{"formula": "Ni2ZrSb", "sg": "P63/mmc", "xc": "r2SCAN, Reuss's bound at 300 K", "bulk modulus in the Reuss approximation at T = 300 K from the r2SCAN meta-GGA [GPa]": 148.7}
{"formula": "rocksaline WMgN2", "xc": "r2SCAN, Reuss's bound at 300 K", "bulk modulus in the Reuss approximation at T = 300 K from the r2SCAN meta-GGA [GPa]": 267.9}
{"formula": "WTa8", "sg": "I4/mmm", "xc": "r2SCAN+rVV10, Reuss's bound at 300 K", "bulk modulus in the Reuss approximation at T = 300 K from the r2SCAN meta-GGA [GPa]": 210.8}
{"formula": "BaRh2Sb2", "sg": "C2/c", "xc": "r2SCAN+rVV10, Reuss's bound at 300 K", "bulk modulus in the Reuss approximation at T = 300 K from the r2SCAN meta-GGA [GPa]": 53.8}
{"formula": "ZrYAs2", "sg": "R-3m", "xc": "r2SCAN, Reuss's bound at 300 K", "bulk modulus in the Reuss approximation at T = 300 K from the r2SCAN meta-GGA [GPa]": 98.8}
{"formula": "ZnIrNbMg", "sg": "F-43m", "xc": "r2SCAN, Reuss's bound at 300 K", "bulk modulus in the Reuss approximation at T = 300 K from the r2SCAN meta-GGA [GPa]": 165.6}
{"formula": "Pb2Y2O7", "sg": "Fd-3m", "xc": "r2SCAN, Reuss's bound at 300 K", "bulk modulus in the Reuss approximation at T = 300 K from the r2SCAN meta-GGA [GPa]": 151.2}
{"formula": "CaSc2O4", "sg": "Fd-3m", "xc": "r2SCAN, Reuss's bound at 300 K", "bulk modulus in the Reuss approximation at T = 300 K from the r2SCAN meta-GGA [GPa]": 140.3}
{"formula": "Mg7LiB16", "sg": "P6/mmm", "xc": "r2SCAN, Reuss's bound at 300 K", "bulk modulus in the Reuss approximation at T = 300 K from the r2SCAN meta-GGA [GPa]": 135.3}
{"formula": "ZnCs2Te2", "sg": "P42/mcm", "xc": "r2SCAN+rVV10, Reuss's bound at 300 K", "bulk modulus in the Reuss approximation at T = 300 K from the r2SCAN meta-GGA [GPa]": 14.0}
{"formula": "double perovskite MgCa2TeO6", "xc": "r2SCAN, Reuss's bound at 300 K", "bulk modulus in the Reuss approximation at T = 300 K from the r2SCAN meta-GGA [GPa]": 133.2}
{"formula": "ordered K2Te0.5Se0.5", "sg": "P4/mmm", "xc": "r2SCAN+rVV10, Reuss's bound at 300 K", "bulk modulus in the Reuss approximation at T = 300 K from the r2SCAN meta-GGA [GPa]": 15.2}
{"formula": "Sn3ZnZr5", "sg": "P63/mcm", "xc": "r2SCAN, Reuss's bound at 300 K", "bulk modulus in the Reuss approximation at T = 300 K from the r2SCAN meta-GGA [GPa]": 110.9}
{"formula": "Be2MgN2", "sg": "P-3m1", "xc": "r2SCAN, Reuss's bound at 300 K", "bulk modulus in the Reuss approximation at T = 300 K from the r2SCAN meta-GGA [GPa]": 187.0}
{"formula": "orthorhombic dicobalt silicide", "xc": "r2SCAN, Reuss's bound at 300 K", "bulk modulus in the Reuss approximation at T = 300 K from the r2SCAN meta-GGA [GPa]": 216.7}
{"formula": "Ta5N6", "sg": "P6322", "observed": "Ta5N6 (P63/mcm): bulk modulus 287 GPa (powder, synchrotron XRD in a diamond anvil cell to 41 GPa)", "xc": "r2SCAN, Reuss's bound at 300 K", "bulk modulus in the Reuss approximation at T = 300 K from the r2SCAN meta-GGA [GPa]": 299.5}
{"formula": "Y3ReO7", "sg": "C2221", "xc": "r2SCAN, Reuss's bound at 300 K", "bulk modulus in the Reuss approximation at T = 300 K from the r2SCAN meta-GGA [GPa]": 147.1}
{"formula": "sodium germanate (Na2GeO3)", "sg": "Cmc21", "xc": "r2SCAN, Reuss's bound at 300 K", "bulk modulus in the Reuss approximation at T = 300 K from the r2SCAN meta-GGA [GPa]": 55.5}
{"formula": "Mg8WO32S7", "sg": "Cmm2", "xc": "r2SCAN, Reuss's bound at 300 K", "bulk modulus in the Reuss approximation at T = 300 K from the r2SCAN meta-GGA [GPa]": 61.7}